We ran vdW-DF2 on hexagonal VWSe₄ (space group P6̄m2, hexagonal) and found that its magnetic moment per atom is 0.16 μ_B/atom.
When cubic sodium sulfide is calculated with PBE0@PBE, the calculated band gap is 4.09 eV.
We ran PBE on monoclinic HfTiVN₃ (space group C2/m, monoclinic) (remark: doubtful) and found that its largest single-site spin moment (m_max) is 0.590 μB.
We ran HSE06@PBE on orthorhombic BeZnSeTe (space group Pmm2, orthorhombic) and found that its calculated band gap is 2.17 eV.
We ran PBE on LaNbSi2 (space group Pmn21) (on the lattice of ScNbSi2) and found that its density of states at the Fermi energy is 0.439 states/eV per atom.
We ran WC on LiInO2 (space group P-6m2) and found that its calculated direct band gap is 0.737 eV.
When SrScFeO4 (space group P212121) is calculated with r2SCAN, the calculated gap between occupied and unoccupied bands at the sampled k-points (may overestimate the band gap, reported as 0 below 0.1 eV) is 2.24 eV.
We ran rev-vdW-DF2 on Sn7ZnO8 (space group Cm) (+2% uniaxial strain along [100], other dimensions held) and found that its calculated band gap is 0.47 eV.
We ran PET-OMat-S (machine-learned potential) on orthorhombic AgAu₂ (space group Immm, orthorhombic) ((001) biaxial strain, ε = -4.5%) and found that its V/N is 17.6 Å^3/atom.
When orthorhombic W₂MoO₉ (space group Cmmm, orthorhombic) ((001) biaxial strain, ε = +1.2%) is calculated with PBE, the unit-cell edge length a is 7.549 Å, the b-axis lattice constant is 13.05 Å, the c-axis lattice parameter is 3.824 Å, the density is 5.358 g cm⁻³, the ⟨dNN⟩ is 1.923 Å and the minimum distance from O to its nearest neighbors is 1.912 Å.
When cubic VNiSi (space group F4̄3m, cubic) (under +3.38% shear between [001] and [110]) is calculated with WC, the electronic density of states near the Fermi level (within about 0.2 eV) is 1.313 states/eV per atom, the average band velocity magnitude at EF is 1.438 10⁵ m/s, the DOS spin polarization near EF is 78.39 % and the largest single-site spin moment (m_max) is 0.693 μB.
When a sheet of TeMoO6 (on the lattice of WMoO6) is calculated with PBEsol (remark: without LO-TO splitting), the top zone-centre optical mode is 1027 cm-1.
When monoclinic Hf₂ZrNiSi₄ (space group Pm, monoclinic) is calculated with MACE-MPA-0 (machine-learned potential), the lowest q = 0 optical phonon frequency ν_opt (minus sign if imaginary) is 85.89 cm-1.
When stishovite (SiO2) (space group P42/mnm) (+2.4% shear strain between [100] and [001]) is calculated with BKS (force field), the strain energy is 3.779 meV per atom and the tangential stress is 6.612 GPa.
When rhombohedral BaEu₂Au₂ (space group R3̄, rhombohedral) is calculated with PBE+U, the V/N is 34.4 Å^3/atom.
We ran PET-OMAD-S (machine-learned potential) on Pd2GeSi (space group Pmn21) (-1% biaxial strain in the (010) plane) and found that its V/N is 15.0 Å^3/atom.
When Cu5ClBr4 (space group I4/mmm) is calculated with r2SCAN, the direction-averaged hole mass mh (harmonic mean) is 0.834 m_0.
We ran PBE on cubic Ga₈P₇As (space group F4̄3m, cubic) and found that its unit-cell edge length a is 11.06 Å, its density is 4.167 g cm⁻³ and its ⟨dNN⟩ is 2.388 Å.
When trigonal Ga₃AlP₄ (space group P3m1, trigonal) is calculated with LDA, the electron effective mass m* is 0.29 m_0.
When CaF2-type nickel disilicide (uniaxial [001] strain of +2.4%) is calculated with PBEsol, the V/N is 13.1 Å^3/atom. When unstrained NiSi2 (Fm-3m) is measured, the volume is 13.17 Å³/atom (diffraction).
We ran PBE on Tl2Ba2CuO6 (space group I4/mmm) (+2.25% biaxial strain in the (100) plane, other dimensions held) and found that its magnetic moment per atom is 0.02 μ_B/atom.
When Cr (space group Im-3m) is calculated with PBEsol, the electronic density of states near the Fermi level (within about 0.2 eV) is 0.687 states/eV per atom, the average band velocity magnitude at EF is 5.354 10⁵ m/s, the Voigt–Reuss–Hill shear modulus is 134.2 GPa, the Hill Young's modulus EH is 347.6 GPa, the elastic stiffness coefficient c11 is 533.7 GPa and the elastic stiffness coefficient c12 is 156.4 GPa. In the lab, it shows a shear modulus of 115.4 GPa, a Young's modulus of 290 GPa (bcc), a C11 of 350 GPa (single crystal, 293 K) and a C12 of 67.8 GPa (bcc, single crystal, 298 K).
When HfTi3O8 (space group Cmmm) is calculated with PBE, the direction-averaged hole mass mh (harmonic mean) is 2.730 m_0.
When rhombohedral BaSrF₂I₂ (space group R3̄m, rhombohedral) is calculated with PBEsol, the V/N is 31.6 Å^3/atom.
When monoclinic Ge₂Si₃O₁₀ (space group C2, monoclinic) is calculated with PBE, the calculated band gap is 4.43 eV.
When LiSbTe2 (space group P-3m1) (-3% uniaxial strain along [0001]) is calculated with GW (G0W0@LDA), the calculated band gap is 0.82 eV.
We ran GFN1-xTB (tight binding) on SnSi4C5 (space group Cm) (-0.5% uniaxial strain along [010]) and found that its electron effective mass m* is 0.42 m_0.
We ran PBEsol on an atomically thin sheet of SnGePCl (+2.25% equibiaxial in-plane strain) and found that its electron affinity (EA) is 4.43 eV.
When MgZn3O4 (space group Pmm2) (-1.6% uniaxial strain along [100]) is calculated with PBE+U (remark: doubtful), the direction-averaged hole mass mh (harmonic mean) is 0.735 m_0.
We ran r2SCAN on orthorhombic PdCo₇ (space group Fmmm, orthorhombic) (remark: doubtful: it includes the strain energy of another functional's geometry) and found that its heat of formation is 0.03 eV atom⁻¹.
When Sr2SnZrO6 (space group Pmm2) is calculated with SevenNet-0 (machine-learned potential), the heat of formation is -2.73 eV atom⁻¹.
We ran r2SCAN on monoclinic GeSb₂S₂Te₂ (space group Cm, monoclinic) (at 1.5 gigapascals) and found that its V/N is 28.7 Å^3/atom.